Crystal, Symmetry, System, Functional, Remark, Result, experiment
MnCoNiSi, "F-43m, No. 216", -, r2SCAN, -, cell volume per atom 11 Å^3/atom, -
CdTi2O5, "Cmcm, No. 63", -, r2SCAN, -, ρ 5.17 g/cm^3; energy above the lowest-energy combination of other phases 14 meV/atom; cohesive energy 5.91 eV atom⁻¹, -
Li2MgSc4Si8O24, "C2/m, No. 12", -, r2SCAN, -, heat of formation -3.2 eV atom⁻¹, -
AlVTe2O8, P21/c, -, Boltzmann equation in r2SCAN+D4, -, "proportion of κ_L due to wave-like phonon tunnelling at 300 K (Boltzmann equation, r2SCAN) 15.00 %; Tr(κ_L)/3 at 300 K from DFT (r2SCAN) and the Boltzmann transport equation 3.16 W/mK; mean relative phonon linewidth at 300 K (dispersion-corrected r2SCAN) 1.9 %; minimum principal component of κ_ph(300 K) from the BTE at the r²SCAN level 2.09 W/mK; r2SCAN+rVV10 anisotropy ratio (max/min) of the lattice thermal conductivity at 300 K 1.8", -
AlB2-type magnesium diboride, "P6/mmm, No. 191", -, r2SCAN, -, "r2SCAN Fermi-surface spread of the superconducting gap Δ_k, including any spin-orbit correction 181 %; clean-limit London penetration depth (r2SCAN, with any spin-orbit correction) 36 nm; ξ_0 (clean limit, r2SCAN + any SOC correction) 49 nm; product λ⟨ω²⟩ of EPC constant and mean square phonon frequency in r2SCAN, with any SOC correction 2929 meV²; Allen-Dynes logarithmic average frequency ω_ln (r2SCAN, any SOC correction included) 61.4 meV", -
Nb3W, "Immm, No. 71", -, r2SCAN, -, heat of formation 0.0 eV atom⁻¹, -
Ti2GaB2, "P-6m2, No. 187", -, r2SCAN, -, ρ 5.25 g/cm^3; energy above the lowest-energy combination of other phases 17 meV/atom; cohesive energy 5.78 eV atom⁻¹; total DOS at the Fermi energy 0.30 per eV per atom, -
Al3S4, Fd-3m, -, r2SCAN, -, heat of formation -1.1 eV atom⁻¹, -
HgCd2ZnSb4, "I2_12_12_1, No. 24", -, perturbation theory (r2SCAN), -, electronic relative permittivity ε_el provided to AMSET 9.8, -
MgCd, Pm-3m, -, r2SCAN, -, imaginary part of the interband dielectric function averaged over 800–2500 nm 54.3; average C_abs/V of a small sphere in water (λ = 700–1350 nm) 1.3 μm² per μm³; average C_abs/V of a small sphere in water (λ = 400–700 nm) 6.8 μm² per μm³, -
Sc15Ru20In4Ga, "I4/m, No. 87", -, r2SCAN, the magnetic order is undecided, magnetic moment 0.1 μB per atom, -
chalcopyrite zinc tin arsenide, "I-42d, No. 122", -, HSE06+D3, -, cell volume per atom 24 Å^3/atom, volume 25.04 Å³/atom (diffraction)
Ta5Ru3, Im-3m, spin-orbit: if heavy, "Ziman's formula (on r2SCAN's electron-phonon coupling, with PBEsol's spin-orbit correction)", -, (1/ρ)(dρ/dT) of the phonon-limited resistivity at 300 K in r2SCAN with any SOC correction 0.361 % per K, -
ZrPdPt2, "Cmcm, No. 63", -, r2SCAN, -, ρ 15.03 g/cm^3; energy above the lowest-energy combination of other phases -20 meV/atom; total DOS at the Fermi energy 0.14 per eV per atom, -
KTaTe2, "P6_3/mmc, No. 194", -, r2SCAN+rVV10, -, modulus of rigidity 34 GPa; modulus of elasticity 84 GPa, -
ZnSnO2, "Pca2_1, No. 29", -, r2SCAN, -, calculated Kane energy parameter of the lowest vertical band-to-band transition 2.71 eV, -